## BaSrZr$_{2}$O$_{6}$ (Pmm2), uniaxially strained by +2.4% along [001]
MACE-MPA-0 (machine-learned potential) results
mean atomic volume: 15.3 A^3/atom

## GaAl$_{3}$N$_{4}$ (Cm), (001) biaxial strain, ε$_{∥}$ = -2.25%, ε$_{⊥}$ = 0
DFT (LDA) results
hole effective mass m$_{h}$* harmonically averaged over directions: 0.704 m₀
elastic strain energy: 16.64 meV atom⁻¹
mean in-plane stress σ$_{∥}$ (positive = tensile): -11.90 GPa

## Ba3SrNb2O9 (P63/mmc), -0.75% biaxial strain in the (0001) plane
DFT-r2SCAN results
mean atomic volume: 16.5 A^3/atom
expt.: unstrained Ba3SrNb2O9 (P63/mmc): volume 16.33 Å³/atom (diffraction)

## hexagonal Pt$_{2}$Si, uniaxially strained by +3.6% along [0001]
DFT-PBE results
mean atomic volume: 15.0 A^3/atom
expt.: unstrained Pt2Si (I4/mmm): volume 15.49 Å³/atom (diffraction)